paramontroseite vanadium(IV) oxide (space group Pnma, No. 62) / r²SCAN / heat of formation: -2.57 eV atom⁻¹ [measured: V2O4 (alpha, P21/c): formation enthalpy = -1427.2 kJ/mol (298 K)]
SrSb2 (space group P2_1/m, No. 11) / r²SCAN / mass per unit volume: 5.64 g/cm³ / decomposition energy ΔEd (compound minus competing phases): -3 meV per atom / cohesion energy: 3.10 eV atom⁻¹ / total density of states (TDOS) at EF: 0.05 per eV per atom
K2CuAuCl6 (space group P2_1, No. 4) / r2SCAN+rVV10 / heat of formation: -1.29 eV atom⁻¹
KMnF4 (space group Fdd2) / HSE / calculated band gap: 4.63 eV
MgRh3 (space group Pm-3m, No. 221) / r²SCAN / atomic volume: 14.2 Å³/atom
Eu2SiO4 (europium(II) orthosilicate) (space group P-3m1, No. 164) / r²SCAN (remark: the magnetic order is undecided) / largest atomic magnetic moment: 6.85 Bohr magnetons / μ_0M_s: 1.59 T / absolute spin polarisation at the Fermi level: 100 % / E(lowest non-FM order) − E(FM): 3 meV per magnetic atom [measured: Eu2SiO4 (P21/c): ordered moment = 6.45 μB (for Eu, saturation magnetization per Eu ion); Eu2SiO4 (orthorhombic, Pnma): saturation moment per atom = 1.86 μB (single crystal, 0 K)]
RbSrAs (space group Pnma) / r2SCAN+rVV10 / modulus of rigidity (G): 13.3 GPa / modulus of elasticity: 34.2 GPa
Nd3Tl5 (space group Cmcm, No. 63) / GGA-PBE / mass per unit volume: 10.36 g/cm³ / decomposition energy ΔEd (compound minus competing phases): -28 meV per atom / total density of states (TDOS) at EF: 0.60 per eV per atom
SmMnC2 (space group Amm2, No. 38), double counting: fixed, kelvin: 600 / PBEsol+DMFT at 600 K with a fixed double counting (remark: 4f levels left out) / relative DMFT spectral weight of the magnetic ions at the poorer gap edge (taken as 0 for no gap or a gap set by a wide band): 0.0 %
M-type lutetium orthotantalate / r2SCANh / calculated band gap: 5.53 eV
spinel CoRh2S4 / r²SCAN / magnetic moment: 0.00 μB per atom
Y3Ni2CuAl3 (space group P-62m, No. 189) / r²SCAN / atomic volume: 18.3 Å³/atom
Y2AuZn (space group P4/mmm, No. 123), no spin / r²SCAN / bulk modulus: 78 GPa
AgMnF4 (space group P-1, No. 2) / r2SCAN+U+rVV10 / calculated minimum direct energy gap: 1.55 eV
Ag2HgO2 (space group P4_12_12, No. 92) / HSE / calculated band gap: 1.39 eV
Mn2O3 (space group Cc), double counting: following, kelvin: 600 / PBEsol+DMFT at 600 K, paramagnetic / paramagnetic bandgap Eg calculated with DMFT: 1.1 eV / maximum single-axis long-lived local moment of the paramagnetic phase from DMFT: 3.9 Bohr magnetons / maximum root-mean-square z component of the instantaneous local moment in DMFT: 3.98 Bohr magnetons [measured: Mn2O3 (ζ, perovskite, P-1): band gap = 0.45 eV (direct)]
KF3 (space group I4/mcm, No. 140) / r2SCAN+rVV10 / atomic volume: 15.2 Å³/atom
PbHgF4 (space group I41/amd) / r²SCAN / atomic volume: 15.6 Å³/atom
CuMnBr4 (space group P2/c, No. 13) / r2SCAN+U+rVV10 / calculated minimum direct energy gap: 0.20 eV
NaTlF2 (space group P4/mmm, No. 123) / r²SCAN / heat of formation: -2.28 eV atom⁻¹
BeB2O4 (space group P-42m, No. 111) / r²SCAN / calculated band gap: 7.24 eV
Cr2F5 (dichromium pentafluoride) (space group C2/c, No. 15), transition: Néel / r2SCAN+U fit to orders / Curie–Weiss temperature ΘCW from exchange parameters fitted to magnetic orderings: -12 K [measured: Curie-Weiss temperature = -95 K (from the magnetic susceptibility)]
KMnFeAs2 (space group P42/mmc) / r²SCAN / heat of formation: -0.51 eV atom⁻¹
KInSn2S6 (space group P-31m, No. 162) / GGA-PBE / heat of formation: -0.64 eV atom⁻¹
KTl2CrF6 (space group Fm-3m, No. 225) / r²SCAN / heat of formation: -2.68 eV atom⁻¹
double perovskite strontium gadolinium tantalate / r²SCAN / heat of formation: -3.42 eV atom⁻¹
HfNbIr2Si2 (space group Pmn2_1, No. 31) / r²SCAN / atomic volume: 15.2 Å³/atom
Cs2NaTiF6 (space group Fm-3m, No. 225) / r²SCAN / largest atomic magnetic moment: 0.70 Bohr magnetons / μ_0M_s: 0.07 T / E(lowest non-FM order) − E(FM): 0.0 meV per magnetic atom
ZnTiN2 (space group Pmc21) / r²SCAN / magnetic moment: 0.00 μB per atom
SrSnP2Se6 (space group P2_1, No. 4) / r²SCAN / magnetic moment: 0.00 μB per atom
MgV2Ni3Sb3 (space group Imm2, No. 44) / r²SCAN / mass per unit volume: 7.11 g/cm³ / decomposition energy ΔEd (compound minus competing phases): 24 meV per atom / cohesion energy: 3.95 eV atom⁻¹ / total density of states (TDOS) at EF: 0.48 per eV per atom
Li3Ga2 (space group R-3m, No. 166) / r²SCAN / magnetic moment: 0.00 μB per atom